Computed values

CdHgS2 [P3m1] by vdW-DF2 → calculated electronic band gap 0.00 eV
Sc2Al3N5 [Imm2] by PBEsol (remark: doubtful) → harmonic mean of the directional hole effective masses 4.145 m₀
KHCl2 [No. 140] by SevenNet-0 (machine-learned potential) → bulk modulus K 13 GPa
YScNi2Al4 [No. 38] by r2SCAN → mean atomic volume 16.7 A^3/atom
LaY5Mo2O12 [No. 1] by WC (remark: doubtful: it includes the strain energy of another functional's geometry) → E_form -3.23 eV per atom
PdAu5 [Cmmm] by SevenNet-l3i5 (machine-learned potential) → mean atomic volume 17.6 A^3/atom
SnGe4Se4Te [No. 160] by SevenNet-l3i5 (machine-learned potential) → lowest optical phonon frequency at Γ (imaginary shown as negative) 28.05 cm⁻¹
Y3LiAl3Ge2 [No. 189] by r2SCAN → density of electronic states g(E) within roughly 0.2 eV on either side of the Fermi level 0.368 states/eV per atom
TlGaSSe [No. 186] by sX-LDA → calculated electronic band gap 0.53 eV
BaCa2LaAu [No. 123] by MACE-MPA-0 (machine-learned potential) → elastic tensor component C44 8.50 GPa, ν_VRH 0.299, polycrystalline longitudinal sound velocity 2.882 km/s, aggregate shear-wave velocity VS 1.542 km/s, θD from the mean sound velocity 148.4 K
V2MoIr [No. 225] by optB86b-vdW → density of electronic states g(E) within roughly 0.2 eV on either side of the Fermi level 1.082 states/eV per atom, G_Hill 115.5 GPa, VRH Young's modulus 302.6 GPa, elastic tensor component C11 431.6 GPa, elastic tensor component C12 183.0 GPa, elastic tensor component C44 109.9 GPa
HfPd [No. 63] by r2SCAN (remark: without LO-TO splitting) → maximum zone-center phonon frequency (no LO-TO splitting) 178 cm⁻¹
SnGe3Se8 [No. 5] by PBEsol+D3(BJ) → conduction-band effective mass 0.24 m₀
Zn3NCl2I [No. 6] by vdW-DF3-opt2 → calculated electronic band gap 1.25 eV
TiSi2-type RuAl2, +1.5% uniaxial deformation along [010], cell otherwise fixed by HISS → calculated Eg (direct) 1.877 eV, strain energy 3.373 meV atom⁻¹, uniaxial normal stress (compression negative) 5.243 GPa
ZnSe [Fm-3m] by PBEsol → mean atomic volume 18.3 A^3/atom; vs measured: ZnSe (F-43m): volume = 22.76 Å³/atom (diffraction)
WRuNi2 [No. 139] by MACE-MPA-0 (machine-learned potential) → E_form -0.02 eV per atom
Rb3LiI8 [No. 8] by DD-RSH-CAM+SOC → calculated electronic band gap 2.22 eV
Cr2Fe [No. 63] by PBEsol → E_form 0.12 eV per atom
Zn4SSeTe2 [No. 156] by r2SCAN → harmonic mean of the directional hole effective masses 0.296 m₀
LaAuGa3 [No. 107] by vdW-DF2 → mean atomic volume 23.8 A^3/atom
Ti3TaC [No. 221] by PBEsol (remark: without LO-TO splitting) → maximum zone-center phonon frequency (no LO-TO splitting) 621 cm⁻¹
Ga4S4TeSe [No. 44] by r2SCAN → calculated Eg (direct) 2.534 eV
Mn3Ru [No. 221] by GAM (remark: doubtful: a missing or small moment may come from starting with too little spin, or none) → density of electronic states g(E) within roughly 0.2 eV on either side of the Fermi level 1.672 states/eV per atom
Ga3SnCN3 [Pm] by r2SCAN+D3(BJ)-ATM (remark: without LO-TO splitting) → maximum zone-center phonon frequency (no LO-TO splitting) 751 cm⁻¹
Al3P2As [No. 119] by HSE06 → calculated Eg (direct) 2.595 eV
OsPdAs [F-43m] by PBEsol → lowest optical phonon frequency at Γ (imaginary shown as negative) 192.7 cm⁻¹
InNiVBr6 [P312] by PBEsol (remark: not the ground state) → mean atomic volume 27.3 A^3/atom
MgSc3Ir2 [P4/mmm] by PBEsol → calculated electronic band gap 0.00 eV
In3Ga2P4As [Imm2], -1.5% biaxial strain in the (001) plane, other dimensions held by DD-r2SCANH → calculated Eg (direct) 1.614 eV
BaMn2Sb2O [P4/mmm] by LDA → density of electronic states g(E) within roughly 0.4 eV on either side of the Fermi level 0.653 states/eV per atom, largest single-site spin moment (m_max) 3.071 μB
LaCuBi2 [No. 129] by PBEsol → G_Hill 31.18 GPa, VRH Young's modulus 80.70 GPa, elastic tensor component C11 113.5 GPa, elastic tensor component C12 49.50 GPa, elastic tensor component C13 46.56 GPa, elastic tensor component C33 83.77 GPa